Simulation summary

Calculations on Be (space group P63/mmc) with MS2 yield an isotropic shear modulus of 168 GPa, an isotropic Young's modulus of 350 GPa, an isotropic Poisson's ratio of 0.0403, an elastic constant C11 of 328 GPa, an elastic constant C12 of 22.4 GPa and an elastic constant C13 of 16.1 GPa. When it is measured, the shear modulus is 150 GPa (polycrystal), the Young's modulus is 300 GPa (hcp), the Poisson's ratio is 0.08 (I-70-A optical grade), the C11 is 288.8 GPa (hcp, single crystal, 298 K, adiabatic), the C12 is 26.7 GPa (hcp, single crystal, 298 K) and the C13 is 14 GPa (single crystal, 298 K, adiabatic).

Calculations on scheelite-type barium molybdate with vdW-DF3-opt2 yield an isotropic shear modulus of 25.9 GPa, an isotropic Young's modulus of 68.4 GPa, an isotropic Poisson's ratio of 0.322, an elastic constant C11 of 98.0 GPa, an elastic constant C12 of 57.8 GPa and an elastic constant C13 of 45.7 GPa.

With vdW-DF3-opt2, we obtain for orthorhombic CuSe3Br (space group Pmna, no. 53) an isotropic shear modulus of 13.3 GPa, an isotropic Young's modulus of 33.7 GPa, an isotropic Poisson's ratio of 0.266, an elastic constant C11 of 75.3 GPa, an elastic constant C12 of 12.5 GPa and an elastic constant C13 of 23.7 GPa.

Calculations on BaB6 (space group Pm-3m) with optB88-vdW yield an isotropic shear modulus of 132 GPa, an isotropic Young's modulus of 305 GPa, an isotropic Poisson's ratio of 0.155, an elastic constant C11 of 385 GPa, an elastic constant C12 of 28.4 GPa and an elastic constant C13 of 28.4 GPa. In the lab, it shows a Young's modulus of 385.4 GPa (293 K).

With r²SCAN+rVV10, we obtain for cubic rubidium calcium fluoride an isotropic shear modulus of 30.8 GPa, an isotropic Young's modulus of 78.4 GPa, an isotropic Poisson's ratio of 0.274, an elastic constant C11 of 129 GPa, an elastic constant C12 of 22.3 GPa and an elastic constant C13 of 22.3 GPa. As measured, it has a shear modulus of 27.28 GPa (cubic perovskite, 298 K, Hill average of measured single-crystal elastic constants, ultrasonic pulse) and a Poisson's ratio of 0.27 (perovskite, 298 K, Hill average of measured single-crystal constants, ultrasonic pulse).

Calculations on NaVSi2O6 pyroxene with DFT (r2SCAN) yield an isotropic shear modulus of 74.9 GPa, an isotropic Young's modulus of 187 GPa, an isotropic Poisson's ratio of 0.251, an elastic constant C11 of 229 GPa, an elastic constant C12 of 93.3 GPa and an elastic constant C13 of 55.3 GPa.

With DFT (PBEsol), we obtain for half-Heusler titanium cobalt antimonide an isotropic shear modulus of 82.4 GPa, an isotropic Young's modulus of 210 GPa, an isotropic Poisson's ratio of 0.277, an elastic constant C11 of 287 GPa, an elastic constant C12 of 92.4 GPa and an elastic constant C13 of 92.4 GPa. In experiments on TiCoSb (F-43m), the Young's modulus is 196 GPa (half-Heusler, polycrystal, spark plasma sintered, PEM).

With BEEF-vdW, we obtain for rock salt silver chloride an isotropic shear modulus of 7.23 GPa, an isotropic Young's modulus of 20.3 GPa, an isotropic Poisson's ratio of 0.403, an elastic constant C11 of 46.5 GPa, an elastic constant C12 of 28.9 GPa and an elastic constant C13 of 28.9 GPa. Experiment gives it a shear modulus of 7.94 GPa (rock salt, 295 K, Hill average of single-crystal elastic constants, ultrasonic pulse), a Young's modulus of 19.98 GPa (face centered cubic), a Poisson's ratio of 0.41 (cerargyrite), a C11 of 60 GPa (NaCl structure) and a C12 of 36 GPa (NaCl structure).

Calculations on chalcopyrite ZnSiP2 (space group I-42d) with revTPSS yield an isotropic shear modulus of 53.2 GPa, an isotropic Young's modulus of 133 GPa, an isotropic Poisson's ratio of 0.251, an elastic constant C11 of 138 GPa, an elastic constant C12 of 61.5 GPa and an elastic constant C13 of 66.4 GPa.

With r²SCAN0, we obtain for rock salt potassium iodide an isotropic shear modulus of 6.62 GPa, an isotropic Young's modulus of 16.8 GPa, an isotropic Poisson's ratio of 0.271, an elastic constant C11 of 29.9 GPa, an elastic constant C12 of 3.4 GPa and an elastic constant C13 of 3.4 GPa. Measurements on it find a shear modulus of 6.01 GPa (rock salt, single crystal, 298 K, Hill average of single-crystal constants, ultrasonic pulse), a Young's modulus of 14 GPa, a Poisson's ratio of 0.282 (298 K, adiabatic, Hill average of single-crystal elastic constants, ultrasonic), a C11 of 27.1 GPa (cubic, single crystal, 300 K) and a C12 of 4.3 GPa (cubic, single crystal, 298 K).

Calculations on rhombohedral CuSiO3·H2O (space group R-3, no. 148) with optB86b-vdW yield an isotropic shear modulus of 39.2 GPa, an isotropic Young's modulus of 103 GPa, an isotropic Poisson's ratio of 0.313, an elastic constant C11 of 147 GPa, an elastic constant C12 of 69.3 GPa and an elastic constant C13 of 57.9 GPa.

Calculations on body-centered cubic molybdenum with revTPSS yield an isotropic shear modulus of 132 GPa, an isotropic Young's modulus of 342 GPa, an isotropic Poisson's ratio of 0.298, an elastic constant C11 of 499 GPa, an elastic constant C12 of 173 GPa and an elastic constant C13 of 173 GPa. In experiments on Mo (Im-3m), the shear modulus is 122 GPa (298 K), the Young's modulus is 329 GPa (bcc), the Poisson's ratio is 0.307, the C11 is 440.8 GPa (single crystal, 298 K, adiabatic) and the C12 is 176 GPa (single crystal, 293 K, ultrasonic).

Calculations on rutile NiF2 (space group P42/mnm) with hybrid DFT (HSE06) yield an isotropic shear modulus of 46.5 GPa, an isotropic Young's modulus of 123 GPa, an isotropic Poisson's ratio of 0.326, an elastic constant C11 of 144 GPa, an elastic constant C12 of 105 GPa and an elastic constant C13 of 88.7 GPa. Measurements on it find a shear modulus of 45.9 GPa (rutile, 300 K, Hill average from single-crystal elastic constants, ultrasonic pulse), a Poisson's ratio of 0.331 (rutile, 300 K, Hill average from single-crystal elastic constants, ultrasonic pulse), a C11 of 145 GPa (300 K, ultrasonic pulse superposition), a C12 of 110.4 GPa (300 K, ultrasonic pulse superposition) and a C13 of 90.9 GPa (300 K, ultrasonic pulse superposition).

With DFT-LDA, we obtain for hexagonal Mn3Sn intermetallic (space group P6_3/mmc, no. 194) an isotropic shear modulus of 60.9 GPa, an isotropic Young's modulus of 165 GPa, an isotropic Poisson's ratio of 0.355, an elastic constant C11 of 306 GPa, an elastic constant C12 of 136 GPa and an elastic constant C13 of 116 GPa. When it is measured, the C13 is 18.1 GPa (hexagonal kagome, antiferromagnetic, single crystal, 300 K, resonant ultrasound spectroscopy).

With PBE+D3, we obtain for chalcopyrite AGSe an isotropic shear modulus of 14.5 GPa, an isotropic Young's modulus of 40.1 GPa, an isotropic Poisson's ratio of 0.380, an elastic constant C11 of 73.2 GPa, an elastic constant C12 of 48.3 GPa and an elastic constant C13 of 49.0 GPa. Measurements on AgGaSe2 (I-42d) find a C11 of 80.1 GPa (inelastic neutron scattering), a C12 of 51.6 GPa (inelastic neutron scattering) and a C13 of 52.6 GPa (inelastic neutron scattering).

Calculations on B1 niobium monocarbide with r²SCAN+D4 yield an isotropic shear modulus of 218 GPa, an isotropic Young's modulus of 532 GPa, an isotropic Poisson's ratio of 0.220, an elastic constant C11 of 691 GPa, an elastic constant C12 of 129 GPa and an elastic constant C13 of 129 GPa. As measured, NbC (Fm-3m) has a shear modulus of 182 GPa, a Young's modulus of 580 GPa, a Poisson's ratio of 0.22 (cubic, 293 K), a C11 of 620 GPa (rock salt, single crystal) and a C12 of 200 GPa (rock salt, single crystal).

With rev-vdW-DF2, we obtain for tephroite (manganese orthosilicate) an isotropic shear modulus of 43.2 GPa, an isotropic Young's modulus of 116 GPa, an isotropic Poisson's ratio of 0.340, an elastic constant C11 of 149 GPa, an elastic constant C12 of 87.7 GPa and an elastic constant C13 of 81.4 GPa. Measurements on it find a shear modulus of 54.6 GPa (olivine, single crystal, 298 K, Hill average of single-crystal constants, resonance) and a Poisson's ratio of 0.314 (olivine, single crystal, 298 K, Hill average of single-crystal constants, resonance).

Calculations on hcp zinc with SCAN yield an isotropic shear modulus of 46.7 GPa, an isotropic Young's modulus of 117 GPa, an isotropic Poisson's ratio of 0.253, an elastic constant C11 of 229 GPa, an elastic constant C12 of 60.4 GPa and an elastic constant C13 of 59.6 GPa. As measured, Zn (P63/mmc) has a shear modulus of 42 GPa (hcp), a Young's modulus of 100 GPa (hcp), a Poisson's ratio of 0.25 (298 K), a C11 of 161.1 GPa (hexagonal, single crystal, 298 K), a C12 of 34.2 GPa (hcp, single crystal, 298 K) and a C13 of 53 GPa (single crystal, 300 K).

Calculations on fayalite (iron orthosilicate) with r²SCANh yield an isotropic shear modulus of 49.5 GPa, an isotropic Young's modulus of 133 GPa, an isotropic Poisson's ratio of 0.346, an elastic constant C11 of 175 GPa, an elastic constant C12 of 102 GPa and an elastic constant C13 of 102 GPa. In the lab, Fe2SiO4 (Pnma) shows a shear modulus of 51 GPa (300 K, isotropic average), a Young's modulus of 141 GPa (296 K, from the bulk modulus and Poisson's ratio measured by Chung) and a Poisson's ratio of 0.332 (295 K, Voigt-Reuss-Hill average of measured elastic constants).

With optB86b-vdW, we obtain for goslarite (ZnSO4·7H2O) an isotropic shear modulus of 11.6 GPa, an isotropic Young's modulus of 30.7 GPa, an isotropic Poisson's ratio of 0.324, an elastic constant C11 of 41.4 GPa, an elastic constant C12 of 23.9 GPa and an elastic constant C13 of 23.6 GPa.

With revTPSS, we obtain for AlB2-type tantalum diboride (space group P6/mmm, no. 191) an isotropic shear modulus of 215 GPa, an isotropic Young's modulus of 528 GPa, an isotropic Poisson's ratio of 0.227, an elastic constant C11 of 632 GPa, an elastic constant C12 of 146 GPa and an elastic constant C13 of 220 GPa. Experiment gives it a shear modulus of 228 GPa (powder) and a Young's modulus of 550 GPa.

With r²SCANh, we obtain for α-SnSe (space group Pnma) an isotropic shear modulus of 16.3 GPa, an isotropic Young's modulus of 39.8 GPa, an isotropic Poisson's ratio of 0.220, an elastic constant C11 of 37.5 GPa, an elastic constant C12 of 9.1 GPa and an elastic constant C13 of 10.8 GPa. Experimentally, it has a shear modulus of 16 GPa (α), a Young's modulus of 39 GPa (α) and a Poisson's ratio of 0.22 (α).

Calculations on Be4Si2O7(OH)2 (space group Cmc21) with revTPSS yield an isotropic shear modulus of 72.9 GPa, an isotropic Young's modulus of 159 GPa, an isotropic Poisson's ratio of 0.0921, an elastic constant C11 of 209 GPa, an elastic constant C12 of 2.7 GPa and an elastic constant C13 of 19.1 GPa.

Calculations on CuH (space group P63mc) with r²SCAN0 yield an isotropic shear modulus of 40.1 GPa, an isotropic Young's modulus of 107 GPa, an isotropic Poisson's ratio of 0.335, an elastic constant C11 of 161 GPa, an elastic constant C12 of 83.7 GPa and an elastic constant C13 of 80.8 GPa.

Calculations on ceria (cerium dioxide) (space group Fm-3m, no. 225) with DFT (r2SCAN) yield an isotropic shear modulus of 78.2 GPa, an isotropic Young's modulus of 206 GPa, an isotropic Poisson's ratio of 0.320, an elastic constant C11 of 364 GPa, an elastic constant C12 of 106 GPa and an elastic constant C13 of 106 GPa. Measurements on it find a shear modulus of 82.7 GPa (cubic fluorite, ceramic, ultrasonic shear sound speed and XRD density), a Young's modulus of 249 GPa (fluorite, polycrystal, 298 K), a Poisson's ratio of 0.311 (cubic), a C11 of 403 GPa (fluorite, single crystal, 298 K) and a C12 of 105 GPa (Brillouin scattering).

With r²SCAN+D3, we obtain for C15 ZrFe2 an isotropic shear modulus of 87.4 GPa, an isotropic Young's modulus of 217 GPa, an isotropic Poisson's ratio of 0.241, an elastic constant C11 of 238 GPa, an elastic constant C12 of 90.1 GPa and an elastic constant C13 of 90.1 GPa. Experiment gives it a shear modulus of 75.6 GPa (C15 Laves, polycrystal, corrected for porosity, ultrasonic pulse-echo), a Young's modulus of 186 GPa (polycrystal, sound velocities) and a Poisson's ratio of 0.26 (polycrystal, derived from the sound-velocity E and G of Okada et al.).

Calculations on Ba4Ru3O10 (space group Cmce) with MS2 yield an isotropic shear modulus of 47.5 GPa, an isotropic Young's modulus of 124 GPa, an isotropic Poisson's ratio of 0.307, an elastic constant C11 of 178 GPa, an elastic constant C12 of 75.1 GPa and an elastic constant C13 of 68.2 GPa.

Calculations on C54 titanium disilicide (space group Fddd, no. 70) with RPBE yield an isotropic shear modulus of 108 GPa, an isotropic Young's modulus of 256 GPa, an isotropic Poisson's ratio of 0.186, an elastic constant C11 of 298 GPa, an elastic constant C12 of 25.1 GPa and an elastic constant C13 of 80.2 GPa. In experiments on it, the shear modulus is 116.9 GPa (single crystal, Hill average of Nakamura's measured elastic constants), the Young's modulus is 270 GPa (orthorhombic) and the Poisson's ratio is 0.24.

With r²SCAN+D4, we obtain for zircon terbium vanadate an isotropic shear modulus of 53.3 GPa, an isotropic Young's modulus of 142 GPa, an isotropic Poisson's ratio of 0.337, an elastic constant C11 of 267 GPa, an elastic constant C12 of 50.1 GPa and an elastic constant C13 of 90.2 GPa. Measurements on it find a C11 of 240 GPa and a C12 of 55 GPa.

With PBE0, we obtain for alpha-zirconium tungstate an isotropic shear modulus of 34.4 GPa, an isotropic Young's modulus of 92.6 GPa, an isotropic Poisson's ratio of 0.347, an elastic constant C11 of 157 GPa, an elastic constant C12 of 72.2 GPa and an elastic constant C13 of 72.2 GPa. When it is measured, the C11 is 127.6 GPa (alpha, cubic, single crystal, 300 K, pulse-echo ultrasound) and the C12 is 75.5 GPa (0 K, resonant ultrasound).

With rVV10, we obtain for alpha-titanium (space group P6_3/mmc, no. 194) an isotropic shear modulus of 47.2 GPa, an isotropic Young's modulus of 125 GPa, an isotropic Poisson's ratio of 0.320, an elastic constant C11 of 180 GPa, an elastic constant C12 of 85.7 GPa and an elastic constant C13 of 78.5 GPa. In the lab, it shows a shear modulus of 44 GPa, a Young's modulus of 107 GPa (>99% pure), a Poisson's ratio of 0.34 (hcp), a C11 of 162.4 GPa (hcp, single crystal, 298 K), a C12 of 90 GPa (experimental value quoted from Landolt-Börnstein) and a C13 of 69 GPa (hcp, single crystal, 298 K).

With vdW-DF-cx, we obtain for hexagonal CsMnBr3 (cesium manganese bromide) (space group P6_3/mmc, no. 194) an isotropic shear modulus of 8.33 GPa, an isotropic Young's modulus of 21.3 GPa, an isotropic Poisson's ratio of 0.278, an elastic constant C11 of 30.4 GPa, an elastic constant C12 of 9.5 GPa and an elastic constant C13 of 5.8 GPa.